Computed values

zinc-blende CdSe (F-43m) by DFT-LDA → mean atomic volume 27.0 Å^3/atom [lab value: CdSe (P63mc): volume = 28.05 Å³/atom (diffraction)]